MS1 run on α-germanium, P = 1 GPa finished: cell volume per atom = 22.6 Å^3/atom; vs expt.: Ge (Fd-3m) at ambient pressure: volume = 22.64 Å³/atom (298 K, diffraction)
PBEsol+D3(BJ) run on In2TeS4 (C2/m), -1.5% equibiaxial strain in (001) (remark: doubtful: it relaxed to a cell whose proportions differ from the given one's by over 8%) finished: cell volume per atom = 22.9 Å^3/atom
GAM run on Pd2Nb (Immm) finished: cell volume per atom = 16.2 Å^3/atom
DFT (LDA) run on InLaSe2 (P21/m) finished: cell volume per atom = 25.4 Å^3/atom
DFT-r2SCAN run on Ca3Sr3GeO8 (C2/m), -3% equibiaxial strain in (001) finished: cell volume per atom = 14.7 Å^3/atom
SOGGA run on MoTiGe2Si2 (Amm2), uniaxially strained by -1% along [001] finished: cell volume per atom = 14.1 Å^3/atom
DFT-HSE06 run on Sr5CaAg4Li2 (C2/m) finished: cell volume per atom = 32.2 Å^3/atom
BEEF-vdW run on Ga2Mo2C (P63/mmc) finished: cell volume per atom = 14.8 Å^3/atom
DFT-PBEsol run on AlMo7 (Cmmm) finished: cell volume per atom = 15.2 Å^3/atom
DFT-r2SCAN run on InAlMgSe4 (Imma) finished: cell volume per atom = 24.1 Å^3/atom
r2SCAN+SOC run on PbSrNa2Cl6 (R3) finished: cell volume per atom = 28.6 Å^3/atom
DFT-HSE06 run on Sn3HgPb2S6 (C2/m) finished: cell volume per atom = 25.9 Å^3/atom